DFT results

| Formula | Space group | System | Theory | Remark | Calculated min. direct gap [eV] | measured |
|---|---|---|---|---|---|---|
| HfGeSi4N8 | Pm | +1.5% uniaxial strain along [010] | HSE06@PBE | - | 4.319 | - |
| Nb2O5 | I4/mmm | - | PBE | - | 1.079 | Nb2O5 (orthorhombic, Pbam): band gap 3.5 eV |
| Bi₅SbSe₉ | - | nanosheet | HSE06@PBE | - | 1.438 | - |
| α-CsCl | #221 | - | PBEsol | - | 5.230 | band gap 8.3 eV (CsCl type, mostly low-temperature values) |
| SrAl₂B₂O₇ | #155 | cell parameters taken from BaAl₂B₂O₇ | r2SCAN | - | 5.048 | - |
| In₂GaSb₃S₉ | - | nanosheet | LDA (VWN) | - | 1.191 | - |
| MgGe₂Sn₃O₆ | #99 | - | r2SCAN | - | 2.185 | - |
| orthorhombic Sr₂Si | #62 | +1.5% biaxial strain parallel to (010), zero out-of-plane strain | LDA | - | 0.291 | - |
| α-LiAlO₂ | - | (0001) biaxial strain, ε = +1% | HSE06@PBE | - | 8.164 | - |
| wurtzite LiBr | P63mc | - | HSE06@PBE | - | 6.066 | LiBr (Fm-3m): band gap 7.6 eV |
| PbZrO₃ | #38 | +2% [010] uniaxial strain, lateral dimensions fixed | r2SCAN | - | 3.375 | - |
| ScPbPBr₂ | #187 | under 1.5 GPa | HSEsol | - | 1.499 | - |
| Al₂PSb | #156 | ε_[112̄0] = -2%, uniaxial | SCAN | - | 0.538 | - |
| TiSSe | - | nanosheet | GFN1-xTB (tight binding) | doubtful: the gap is so narrow that the bands may be crossed or inverted | 0.076 | - |
| W₂MoSi₆ | #21 | (001) biaxial strain, ε = +0.5% | PBE0 | - | 1.648 | - |
| wurtzite AlSb | - | - | LDA | - | 1.055 | AlSb (zincblende, F-43m): smallest direct gap 2.22 eV (298 K, electroreflectance) |
| HfPtS₄ | #10 | (100) biaxial strain, ε = +1.5% | r2SCAN+D3(BJ) | - | 1.226 | - |
| HfZrTi2O8 | P2 | - | HSE06 | - | 4.420 | - |
| ZrPtP₂Cl₂ | #6 | ε_[100] = +1%, uniaxial | LDA | doubtful: the gap is so narrow that the bands may be crossed or inverted | 0.187 | - |
| 4H-SiC | - | - | HSE06@PBE | - | 4.414 | SiC (3C, F-43m): smallest direct gap 5.8 eV (X5v-X1c critical point transition, assigned with band calculation, reflectivity) |
| Ruddlesden–Popper Li₂SrNb₂O₇ | #139 | - | HSE06@PBE | - | 3.940 | - |
| rhombohedral BaTiO₃ | #160 | (0001) biaxial strain, ε = +4.5% | GW (G0W0 from LDA) | - | 4.789 | unstrained BaTiO3 (tetragonal, P4mm): smallest direct gap 3.05 eV (single crystal, 298 K, from k^2 extrapolation, optical absorption edge) |
| HgSbNI2 | Amm2 | - | HSE06@PBE | - | 2.333 | - |
| Y₃NbO₇ | #65 | under 5 GPa | PW91 | - | 2.663 | - |
| H₄MgO₂BrCl | #8 | cell parameters taken from H₄MnO₂BrCl | HSE06 | - | 5.620 | - |
| Al2BN3 | P3m1 | - | r2SCAN | - | 5.008 | - |
| In3GaSe4 | - | sheet, +2% biaxial strain in its plane | HSE06@PBE | - | 2.087 | - |
| willemite-II Si₃N₄ | - | +3% biaxial strain parallel to (001), zero out-of-plane strain | HSE06@PBE | - | 5.455 | unstrained Si3N4 (Fd-3m): band gap 4.85 eV (powder, soft X-ray emission and absorption) |
| TiSnS₄ | #164 | - | LDA | - | 0.452 | - |
| CuAu-ordered AlGaAs2 | P-4m2 | +3% biaxial strain in the (110) plane | GW (G0W0 from LDA) | - | 0.831 | - |
| ZrTiO₄ | #7 | cell parameters taken from HfZrO₄ | PBE | - | 2.741 | unstrained ZrTiO4 (alloy, Pbcn): band gap 3.65 eV (diffuse reflectance at room temperature) |
| NbReS4 | - | sheet, +4.8% biaxial strain in its plane | HSE06@PBE | - | 1.709 | - |